First-principles data

willemite-II trisilicon tetranitride | MACE-MPA-0+D3(BJ) (machine-learned potential) | E − E(P31c) 85.63 meV per atom
WPBr (space group P-6m2) | PBE+D3(BJ) | density of states within about 0.2 eV of the Fermi energy 0.826 states/eV per atom
VSnS2Se2 (space group P3m1), -1.6% biaxial strain in the (0001) plane | rev-vdW-DF2 | volume 21.4 Å3/atom
sudburyite (palladium monoantimonide) | MACE-MPA-0 (machine-learned potential) | volume 21.1 Å3/atom; vs experimental value: volume = 20.10 Å³/atom (diffraction)